Simulation summary

| compound | symmetry | case | functional | remark | result | lab value |
|---|---|---|---|---|---|---|
| Au | Fm-3m | - | DFT-LDA | - | c$_{44}$ 39.62 GPa | C44 = 42 GPa (cubic, single crystal, 296.5 K) |
| trigonal InGaAlP$_{3}$ | No. 156 | lattice fixed to that of InGaAlAs$_{3}$ | PET-OMat-S (machine-learned potential) | - | c$_{44}$ 33.24 GPa; polycrystalline Poisson's ratio ν (Hill average) 0.138; speed of sound (longitudinal, polycrystalline) 5.125 km/s; polycrystalline transverse sound velocity 3.321 km/s; Debye temperature Θ$_{D}$ from the average sound velocity 368.1 K | - |
| Fe3Pt2Pd3 | P-4m2 | - | PET-OMat-S (machine-learned potential) | - | c$_{44}$ 84.57 GPa | - |
| trigonal PtPb$_{2}$ | No. 157 | - | SevenNet-0 (machine-learned potential) | - | c$_{44}$ 5.00 GPa; frequency of the highest optical mode at Γ in the computed cell 117.7 cm^-1; polycrystalline Poisson's ratio ν (Hill average) 0.386; speed of sound (longitudinal, polycrystalline) 1.855 km/s; polycrystalline transverse sound velocity 0.799 km/s; Debye temperature Θ$_{D}$ from the average sound velocity 89.23 K | - |
| rhombohedral Cd$_{5}$Hg$_{2}$S$_{7}$ | No. 160 | - | PET-OMat-S (machine-learned potential) | - | c$_{44}$ 15.18 GPa; polycrystalline Poisson's ratio ν (Hill average) 0.348; speed of sound (longitudinal, polycrystalline) 3.765 km/s; polycrystalline transverse sound velocity 1.818 km/s; Debye temperature Θ$_{D}$ from the average sound velocity 204.4 K | - |
| rhombohedral Fe$_{3}$TeO$_{6}$ | No. 146 | - | MACE-MPA-0 (machine-learned potential) | - | c$_{44}$ 36.75 GPa; polycrystalline Poisson's ratio ν (Hill average) 0.298; speed of sound (longitudinal, polycrystalline) 5.061 km/s; polycrystalline transverse sound velocity 2.715 km/s; Debye temperature Θ$_{D}$ from the average sound velocity 395.7 K | - |
| trigonal TiMoSe$_{2}$ | No. 164 | - | PET-OMat-S (machine-learned potential) | - | c$_{44}$ 129.9 GPa; polycrystalline Poisson's ratio ν (Hill average) 0.279; speed of sound (longitudinal, polycrystalline) 5.480 km/s; polycrystalline transverse sound velocity 3.035 km/s; Debye temperature Θ$_{D}$ from the average sound velocity 392.1 K | - |
| trigonal HgAs$_{2}$O$_{6}$ | No. 162 | - | MACE-MPA-0 (machine-learned potential) | - | c$_{44}$ 16.96 GPa; polycrystalline Poisson's ratio ν (Hill average) 0.364; speed of sound (longitudinal, polycrystalline) 5.183 km/s; polycrystalline transverse sound velocity 2.399 km/s; Debye temperature Θ$_{D}$ from the average sound velocity 350.3 K | - |
| tetragonal Fe$_{5}$Co$_{4}$Pt | No. 123 | - | EAM (force field) | doubtful: it relaxed to a cell whose proportions differ from the given one's by over 8% | c$_{44}$ 128.0 GPa; polycrystalline Poisson's ratio ν (Hill average) 0.339; speed of sound (longitudinal, polycrystalline) 5.423 km/s; polycrystalline transverse sound velocity 2.678 km/s; Debye temperature Θ$_{D}$ from the average sound velocity 396.8 K | - |
| tetragonal ordered Zn$_{2}$Sn$_{0.5}$Si$_{0.5}$O$_{4}$ | No. 82 | - | rigid-ion Morse (force field) | - | c$_{44}$ 48.90 GPa; polycrystalline Poisson's ratio ν (Hill average) 0.375; speed of sound (longitudinal, polycrystalline) 5.668 km/s; polycrystalline transverse sound velocity 2.537 km/s; Debye temperature Θ$_{D}$ from the average sound velocity 368.4 K | - |
| trigonal Ga$_{5}$AlPAs$_{5}$ | No. 156 | - | GFN1-xTB (tight binding) | - | c$_{44}$ 21.40 GPa | - |
| rocksalt lanthanum monosulfide | - | - | GGA-PBEsol | - | c$_{44}$ 22.85 GPa; polycrystalline Poisson's ratio ν (Hill average) 0.294; speed of sound (longitudinal, polycrystalline) 5.048 km/s; polycrystalline transverse sound velocity 2.724 km/s; Debye temperature Θ$_{D}$ from the average sound velocity 311.8 K | Debye temperature = 276 K (NaCl type, calorimetric, from specific heat at helium temperatures) |
| In2AsSb | P-4m2 | - | PET-OMat-S (machine-learned potential) | - | c$_{44}$ 28.21 GPa; polycrystalline Poisson's ratio ν (Hill average) 0.288; Vickers hardness (empirical model) 3.183 GPa; speed of sound (longitudinal, polycrystalline) 3.631 km/s; polycrystalline transverse sound velocity 1.983 km/s; Debye temperature Θ$_{D}$ from the average sound velocity 205.2 K | - |
| tetragonal FeCoPdNi | No. 99 | - | EAM (force field) | - | c$_{44}$ 104.2 GPa; polycrystalline Poisson's ratio ν (Hill average) 0.371 | - |
| tetragonal TlGaF$_{4}$ | No. 119 | - | PET-MAD-S 1.6 (machine-learned potential) | - | c$_{44}$ 13.19 GPa | - |
| Rh | Fm-3m | - | GGA-PBEsol | - | c$_{44}$ 214.7 GPa | C44 = 184 GPa (single crystal) |
| VBr2 | P-3m1 | - | PBE+D3(BJ) | not the ground state | c$_{44}$ 7.68 GPa; maximum spin magnetic moment on a single atom 2.641 Bohr magnetons; polycrystalline Poisson's ratio ν (Hill average) 0.264 | - |
| trigonal strontium disilicide (SrSi$_{2}$) | No. 164 | - | PET-OMat-S (machine-learned potential) | - | c$_{44}$ 49.11 GPa; polycrystalline Poisson's ratio ν (Hill average) 0.210; speed of sound (longitudinal, polycrystalline) 5.574 km/s; polycrystalline transverse sound velocity 3.376 km/s; Debye temperature Θ$_{D}$ from the average sound velocity 387.3 K | SrSi2 (P4332): Debye temperature = 380 K (polycrystal, from elastic constants, quoted from Hashimoto et al.) |
| Ga3AlO6 | R3 | - | GFN1-xTB (tight binding) | - | c$_{44}$ 10.04 GPa; polycrystalline Poisson's ratio ν (Hill average) 0.417; speed of sound (longitudinal, polycrystalline) 5.649 km/s; polycrystalline transverse sound velocity 2.131 km/s; Debye temperature Θ$_{D}$ from the average sound velocity 330.5 K | - |
| tetragonal KLaZr$_{2}$O$_{6}$ | No. 123 | - | SevenNet-l3i5 (machine-learned potential) | - | c$_{44}$ 61.02 GPa; polycrystalline Poisson's ratio ν (Hill average) 0.285; speed of sound (longitudinal, polycrystalline) 7.040 km/s; polycrystalline transverse sound velocity 3.860 km/s; Debye temperature Θ$_{D}$ from the average sound velocity 524.5 K | - |
| Hf2VNi | P4/mmm | - | MACE-MPA-0 (machine-learned potential) | - | c$_{44}$ 44.60 GPa; polycrystalline Poisson's ratio ν (Hill average) 0.314; speed of sound (longitudinal, polycrystalline) 3.987 km/s; polycrystalline transverse sound velocity 2.077 km/s; Debye temperature Θ$_{D}$ from the average sound velocity 268.9 K | - |
| trigonal TiTaNb$_{2}$Co$_{8}$ | No. 156 | - | SevenNet-0 (machine-learned potential) | - | c$_{44}$ 34.79 GPa; polycrystalline Poisson's ratio ν (Hill average) 0.395; speed of sound (longitudinal, polycrystalline) 5.365 km/s; polycrystalline transverse sound velocity 2.233 km/s; Debye temperature Θ$_{D}$ from the average sound velocity 322.9 K | - |
| ZrWN2 | P-3m1 | - | MACE-MPA-0 (machine-learned potential) | - | c$_{44}$ 115.0 GPa | - |
| rhombohedral ordered Sn$_{0.5}$Ge$_{0.5}$S | No. 166 | - | SevenNet-l3i5 (machine-learned potential) | - | c$_{44}$ 43.84 GPa | - |
| Al2NP | R3m | - | DFT-LDA | - | c$_{44}$ 53.88 GPa | - |
| Al5PSb4 | R3m | - | PET-OMat-S (machine-learned potential) | - | c$_{44}$ 26.29 GPa; polycrystalline Poisson's ratio ν (Hill average) 0.266; Vickers hardness (empirical model) 4.432 GPa; speed of sound (longitudinal, polycrystalline) 4.894 km/s; polycrystalline transverse sound velocity 2.765 km/s; Debye temperature Θ$_{D}$ from the average sound velocity 300.7 K | - |
| Li2TiWO6 | P4/m | - | PET-MAD-S 1.6 (machine-learned potential) | - | c$_{44}$ 67.75 GPa | - |
| Sr2ZrRuO6 | P4/mmm | - | SevenNet-0 (machine-learned potential) | - | c$_{44}$ 54.51 GPa | - |
| trigonal CrRu$_{4}$NbN$_{6}$ | No. 164 | - | PET-OMat-S (machine-learned potential) | - | c$_{44}$ 68.81 GPa; polycrystalline Poisson's ratio ν (Hill average) 0.383; speed of sound (longitudinal, polycrystalline) 6.443 km/s; polycrystalline transverse sound velocity 2.808 km/s; Debye temperature Θ$_{D}$ from the average sound velocity 442.0 K | - |
| B2 MgAu | Pm-3m | - | r²SCAN | - | c$_{44}$ 56.81 GPa | - |
| tetragonal YSc$_{2}$InAs$_{4}$ | No. 139 | - | PET-MAD-S 1.6 (machine-learned potential) | - | c$_{44}$ 30.80 GPa; polycrystalline Poisson's ratio ν (Hill average) 0.278; speed of sound (longitudinal, polycrystalline) 4.857 km/s; polycrystalline transverse sound velocity 2.695 km/s; Debye temperature Θ$_{D}$ from the average sound velocity 316.6 K | - |
| tetragonal ordered Ba$_{0.5}$Sr$_{0.5}$ZrO$_{3}$ | No. 121 | - | rigid-ion Morse (force field) | - | c$_{44}$ 77.80 GPa; polycrystalline Poisson's ratio ν (Hill average) 0.244; speed of sound (longitudinal, polycrystalline) 7.080 km/s; polycrystalline transverse sound velocity 4.121 km/s; Debye temperature Θ$_{D}$ from the average sound velocity 558.0 K | - |